Cr1 O7 Rb1 V2 in P2/c, monoclinic
functional: r²SCAN+U
quadrupole coupling size (Cr): 10.4 MHz
highest NQR line (Cr): 5.91 MHz
field gradient Vzz (V): -3.96 ×10²¹ V/m²
field gradient's asymmetry (V): 0.33
quadrupole coupling size (V): 4.98 MHz
highest NQR line (V): 1.05 MHz

Ce2RhSi3 in P6/mmm
functional: r2SCAN
volume: 20.5 Å³/atom
measured: Ce2RhSi3 (P-62c): volume 20.79 Å³/atom (diffraction)

Hf3 Rh2 Ti1 in P4mm, tetragonal
functional: r2SCAN
states at the Fermi level per eV per atom of its element (Hf 5d): 0.49
states at the Fermi level per eV per atom of its element (Ti 3d): 0.67
states at the Fermi level per eV per atom of its element (Rh 4d): 0.55

Al9 Fe2 La1 in P6/mmm, hexagonal
functional: r2SCAN
mean Bader charge (La): 1.46 e
mean Bader charge (Fe): -5.17 e
mean Bader charge (Al): 0.99 e

RaBrCl in Pnma
functional: r²SCAN+rVV10
electron mass (along b): 0.55 m_e
electron mass (along a): 0.60 m_e
electron mass (along c): 0.61 m_e

O10 Sc2 Se3 in P2_1/c, monoclinic
functional: HSE06
calculated least direct gap: 5.72 eV
calculated band gap with spin-orbit coupling: 5.67 eV

I3 K2 Na1 in Immm, orthorhombic
functional: r²SCAN shifted to the HSE06 gap + spin-orbit coupling
onset of direct absorption at 1 per μm: 4.54 eV
calculated onset above band gap: 0.04 eV
onset of direct absorption at 10 per μm: 5.64 eV
direct absorption at 589 nm: 0.00 per μm
efficiency of an ideal solar cell 0.5 μm thick by direct absorption: 0.0 %

vacancy-ordered double perovskite Rb2SnBr6 in Fm-3m
functional: r²SCAN+rVV10
calculated least direct gap with spin-orbit coupling: 1.46 eV